{"formula": "TiMoZr2Se8", "case": "2D sheet", "xc": "DFT (LDA)", "net magnetic moment μ [Bohr magnetons per atom]": 0.00}
{"formula": "AlInNSb", "sg": "P3m1", "case": "uniaxially strained by -2% along [0001]", "xc": "PET-OMat-S (machine-learned potential)", "remark": "without LO-TO splitting", "maximum zone-center phonon frequency (no LO-TO splitting) [cm-1]": 655}
{"formula": "RhCoCu4Al6", "sg": "P2/m", "xc": "DFT-PBEsol", "mean Rh-site bond distance (CN = 12) [Å]": 2.631}
{"formula": "Al7Cu", "sg": "C2/m", "case": "at a pressure of 3 GPa", "xc": "DFT-PBEsol", "mean density of states in a window of roughly ±0.2 eV centred on EF [states/eV per atom]": 0.367}
{"formula": "HfSSe", "case": "2D sheet", "xc": "DFT-PBEsol", "harmonic mean of the directional hole effective masses [m_e]": 0.197}
{"formula": "AlP", "sg": "P63/mmc", "xc": "DFT-PBEsol", "volume per atom [A^3/atom]": 19.4}
{"formula": "IrRu5NbTa", "sg": "Pmm2", "xc": "PET-OMat-S (machine-learned potential)", "remark": "without LO-TO splitting", "maximum zone-center phonon frequency (no LO-TO splitting) [cm-1]": 192}
{"formula": "eta-Sn4Au", "sg": "Ccce", "case": "ε_biax = +0.5% in the (001) plane", "xc": "revTPSS", "volume per atom [A^3/atom]": 24.9, "experimental value": "unstrained Sn4Au (Aea2): volume 24.84 Å³/atom (diffraction)"}
{"formula": "sidorenkite (MnNa3CPO7)", "case": "uniaxially strained by -1.6% along [010]", "xc": "DFT-PBEsol", "volume per atom [A^3/atom]": 11.9, "experimental value": "unstrained MnNa3CPO7 (P21/m): volume 12.01 Å³/atom (300 K, diffraction)"}
{"formula": "Au3Ag3Sb2", "sg": "P-6m2", "xc": "PET-OMat-S (machine-learned potential)", "E_form [eV per atom]": 0.01}
{"formula": "TiZr5N6", "sg": "C2/m", "case": "uniaxially strained by +4.5% along [001]", "xc": "DFT-PBEsol", "a-axis lattice constant [Å]": 9.960, "cell parameter along the b axis [Å]": 4.487, "cell length c [Å]": 6.660, "density [g cm⁻³]": 6.959, "average nearest-neighbor distance [Å]": 2.244, "minimum first-shell coordination distance d_min of N [Å]": 2.243}
{"formula": "olivine-type CoLiAsO4", "xc": "PBE+U", "volume per atom [A^3/atom]": 11.3}
{"formula": "AuAg3Cl4", "sg": "P-43m", "xc": "PET-OMat-S (machine-learned potential)", "volume per atom [A^3/atom]": 27.6}
{"formula": "Zn6P3BrCl2", "sg": "P31m", "xc": "PBE+D3(BJ)", "volume per atom [A^3/atom]": 22.6}
{"formula": "ordered Si0.5Sn0.5", "sg": "R3m", "case": "under uniaxial strain of -2.25% in the [11-20] direction, other dimensions fixed", "xc": "DFT-PBE", "mean density of states in a window of roughly ±0.2 eV centred on EF [states/eV per atom]": 0.111, "E(ε) − E(0) [meV atom⁻¹]": 3.918, "applied uniaxial stress (σ > 0 for tension) [GPa]": -2.109}
{"formula": "Fe4HfSc", "sg": "F-43m", "case": "ε_biax = -1.5% in the (110) plane", "xc": "PET-OMat-S (machine-learned potential)", "E(ε) − E(0) [meV atom⁻¹]": 4.503, "⟨σ∥⟩ (tension positive) [GPa]": -3.384}
{"formula": "6H-SiC", "case": "initial space group P63mc", "xc": "GFN1-xTB (tight binding)", "volume per atom [A^3/atom]": 11.3, "experimental value": "volume 10.36 Å³/atom (6-layer polytype, diffraction)"}
{"formula": "GeSi2N4", "sg": "Pm", "case": "ε_biax = +1.5% in the (100) plane", "xc": "HSE06@PBE", "calculated band-gap energy [eV]": 4.69}
{"formula": "SrKCO3F", "sg": "P-6m2", "case": "ε_biax = +3% in the (11-20) plane", "xc": "DFT-PBE", "remark": "without LO-TO splitting", "maximum zone-center phonon frequency (no LO-TO splitting) [cm-1]": 1404}
{"formula": "ordered GaTe0.25Se0.75", "sg": "P3m1", "case": "ε_biax = -2% in the (0001) plane", "xc": "PBE+D3(BJ)", "out-of-plane strain normal to (0001) [%]": 1.040}
{"formula": "Co2Ru2TiTa", "sg": "Imm2", "xc": "SevenNet-l3i5 (machine-learned potential)", "volume per atom [A^3/atom]": 13.9}
{"formula": "MoZrCN", "sg": "P3m1", "xc": "DFT-PBE", "mean density of states in a window of roughly ±0.2 eV centred on EF [states/eV per atom]": 0.734, "Fermi velocity averaged over the Fermi surface [10⁵ m/s]": 3.068}
{"formula": "inverse Heusler AlCoMn2", "case": "keeping the Mn2CoSi lattice", "xc": "DFT (LDA)", "remark": "doubtful", "net magnetic moment μ [Bohr magnetons per atom]": 0.50, "experimental value": "unstrained AlCoMn2 (inverse Heusler, F-43m): saturation moment per atom 0.487 μB (arc-melted)"}
{"formula": "MgCdZn2O4", "sg": "P1", "case": "P1 order with 73% unlike pairs", "xc": "SevenNet-l3i5 (machine-learned potential)", "incompressibility [GPa]": 114}